Computed values

Within r2SCAN, ordered PbZr0.5Ti0.5O3 in Cm is found to have an absolute value of eQV_zz/h at the titanium nucleus of 30.5 MHz and a position of the highest-frequency peak in the titanium NQR spectrum of 5.97 MHz.
Rb5NdO4 in Pmmn was studied in r2SCAN+rVV10, where its a-axis electron effective mass equals 0.45 m0, its me* along b equals 0.46 m0 and its electron mass parallel to the c-axis equals 0.49 m0.
Within r2SCAN, BaSr2CaIn4 in R-3m is found to have a Ba 5d partial density of states at the Fermi level per eV per Ba atom of 0.44, a Sr 4d partial density of states at the Fermi level per eV per Sr atom of 0.38, a Ca 3d partial density of states at the Fermi level per eV per Ca atom of 0.26, an In 5s partial density of states at the Fermi level per eV per In atom of 0.045 and an In 5p partial density of states at the Fermi level per eV per In atom of 0.55.
TiCo6As4 in P-6m2 was studied in r2SCAN, where its product of resistivity and electron mean free path along the least favourable axis equals 63.2 ×10⁻¹⁶ Ω m² and its transport spin polarization equals 44 %.
Within HSE06, Sr2Si in P63/mmc is found to have a calculated bandgap energy of 0.00 eV.
Na2UW2O10 in P-1 was studied in r2SCAN, where its cell volume per atom equals 13.6 Å^3/atom. In the lab, it shows a volume of 13.53 Å³/atom (diffraction).
Within r2SCAN, CaPd3Al5 in Cmcm is found to have a Drude plasma energy ħΩ_p of 4.37 eV, an rms band velocity at the Fermi level of 6.38 ×10⁵ m/s, a ρ0 × λ of 17.6 ×10⁻¹⁶ Ω m², a min. plasma freq. of 2.91 eV, an ωp,max of 5.46 eV and a resistivity–mean free path product along the best axis of 12.3 ×10⁻¹⁶ Ω m².
Within r2SCAN+rVV10, C10H8N4O6V in P21 is found to have a μ_0M_s of 0.039 T.